With TM, we obtain for cubic CsKGeCl$_6$ (#216) an atomic volume of 27 Å³/atom.
Calculations on GaAl2BN4 (I-4) (at 3 GPa) with r²SCAN yield a volume strain ε$_V$ of -1.220 %.
Calculations on orthorhombic TiAgGa (#38) with PET-OMat-S (machine-learned potential) yield an E$_f$ of -0.2 eV/atom.
With r²SCAN, we obtain for C15 CaAl$_2$ (#227) a lattice parameter along the a axis of 7.979 angstrom, a ρ$_{calc}$ of 2.459 g/cc and a nearest-neighbor distance averaged over all atoms of 2.983 angstrom. As measured, CaAl2 (Fd-3m) has a = 8.04 Å (C15 (Cu2Mg type), diffraction) and a density of 2.405 g/cm³ (X-ray density).
With MACE-MPA-0 (machine-learned potential), we obtain for TiTa2Al2 (P4/mbm) a bulk modulus of 191 GPa.
With PBE0, we obtain for rhombohedral In$_3$AlO$_6$ (#148) a computed electronic band gap of 4.1 eV.
With RPA@r²SCAN, we obtain for MnNiSi4 (P4/mmm) an E$_f$ of -0.2 eV/atom.
With DD-RSH-CAM, we obtain for α-GeS (+1.5% shear strain between [010] and [100]) a computed electronic band gap of 1.7 eV. In the lab, unstrained GeS (Pnma) shows a band gap of 1.65 eV.
Calculations on rhombohedral Ga$_2$Al$_3$N$_3$P$_2$ (#160) (at 5 GPa) with r²SCAN+SOC yield an atomic volume of 14 Å³/atom.
With GGA-PBEsol, we obtain for tetragonal Pb$_4$SSe$_2$Te (#123) (+1% biaxial strain in the (001) plane) an atomic volume of 30 Å³/atom.
Calculations on orthorhombic IrRh$_2$Al$_3$ (#65) with r²SCAN yield an E$_f$ of -1.1 eV/atom.
With r²SCAN, we obtain for monoclinic Ba$_3$SrMg$_2$P$_4$ (#8) a hole effective mass (harmonic mean over directions) of 0.613 m_e, a highest phonon frequency at q = 0 for the cell used in the calculation of 302.0 cm-1 and an alloy formation enthalpy from the Cmc21 parent compounds Ba$_2$MgP$_2$ and Sr$_2$MgP$_2$ of -7.701 meV/atom.
Calculations on rhombohedral BeZn$_4$SSe$_4$ (#160) with r²SCAN yield an atomic volume of 21 Å³/atom.
With GGA-PBEsol, we obtain for orthorhombic CaNiCu (#74) a polycrystalline longitudinal sound velocity of 4.981 km s⁻¹, a speed of sound (shear waves, polycrystal) of 2.628 km s⁻¹ and a Debye temperature from elastic constants of 350.9 K.
With GGA-PBEsol, we obtain for tetragonal SrMgZn (#129) a bulk modulus of 31 GPa.
With SCAN0, we obtain for Na2ZnSiS2Se2 (Fmm2) (+2.4% biaxial strain in the (010) plane, other dimensions held) a computed smallest direct gap of 3.370 eV.
Calculations on Au2SbAsS4 (P1) with PBEsol+D3(BJ) yield an electron band mass of 0.39 m_e.
With PBEsol+D3, we obtain for cubic SrAg$_5$ (#216) (on the lattice of LaAg5) a computed electronic band gap of 0.0 eV.
With HSE, we obtain for tetragonal W$_2$SO$_5$ (#99) (+1% biaxial strain in the (110) plane) a computed electronic band gap of 1.7 eV.
With HSE, we obtain for MoRu2Ni (P4/mmm) an atomic volume of 13 Å³/atom.
Calculations on tetragonal SiSe$_2$ (#122) (on the lattice of GeSe2) with GGA-PBEsol yield a nearest-neighbor distance averaged over all atoms of 2.306 angstrom and an average of the 4 shortest interatomic distances from the Si site of 2.306 angstrom.
With r²SCAN, we obtain for alpha-GeTe a computed electronic band gap of 0.4 eV. When it is measured, the band gap is 0.6 eV (distorted rock salt).
With MACE-MPA-0 (machine-learned potential), we obtain for Cu2GaIn3 (P-4m2) (remark: without LO-TO splitting) a top zone-centre optical mode of 160 cm-1.
With HSE, we obtain for tetragonal Fe$_2$Co$_2$PtNi (#123) an elastic modulus C$_{13}$ of 152.2 GPa, an elastic modulus C$_{33}$ of 243.1 GPa, an elastic modulus C$_{44}$ of 136.6 GPa, a maximum spin magnetic moment on a single atom of 3.368 Bohr magnetons and a Poisson's ratio (Hill) of 0.285.